Within r²SCAN, Cs₂HF (Fm-3m) is found to have an energy of formation of -1.50 eV per atom. Within r²SCAN, CdSiSe₂S (P4₂/mnm) is found to have an energy of formation of -0.67 eV per atom. Within r²SCAN, ThGa₂ (P6/mmm) is found to have an energy of formation of -0.73 eV per atom. As measured, ThGa2 (I41/amd) has a formation enthalpy of -165.3 kJ/mol (298.15 K, high-temperature gallium solution calorimetry). Within PBEsol, AuGa₂Al₃ (Cmcm) is found to have an energy of formation of -0.17 eV per atom. Within r²SCAN, Li₃Au (P6₃/mmc) is found to have an energy of formation of -0.37 eV per atom. LuRhPtSn (F-43m) was studied in r²SCAN, where its energy of formation equals -0.88 eV per atom. Sr₂Ti₂O₅ (P4/mmm) was studied in r²SCAN, where its energy of formation equals -3.21 eV per atom. SrGe₃ (Pm-3m) was studied in r²SCAN, where its energy of formation equals -0.08 eV per atom. Zr₂Zn₃Ga₃ (Fmmm) was studied in r²SCAN, where its energy of formation equals -0.51 eV per atom. Within PBEsol, ordered SrIn₂.₅Al₀.₅ (P4/mmm) is found to have an energy of formation of -0.28 eV per atom. Within r2SCAN+rVV10, NaAg₂Pr₃Br₁₂ (P3) is found to have an energy of formation of -1.72 eV per atom. Within r2SCAN+rVV10, NaAl₅Ge (Amm2) is found to have an energy of formation of 0.00 eV per atom. Within r²SCAN, Sr₇Ti₉P₄O₁₆ (I4mm) is found to have an energy of formation of -2.85 eV per atom. Ag₃AuBr₄ (Pm-3m) was studied in r2SCAN+rVV10, where its energy of formation equals -0.28 eV per atom. Ba₃TaCuAs₄ (Pmc2₁) was studied in HSE06, where its energy of formation equals -0.98 eV per atom. Within r²SCAN, Ca₂RuH₆ (Fm-3m) is found to have an energy of formation of -0.72 eV per atom.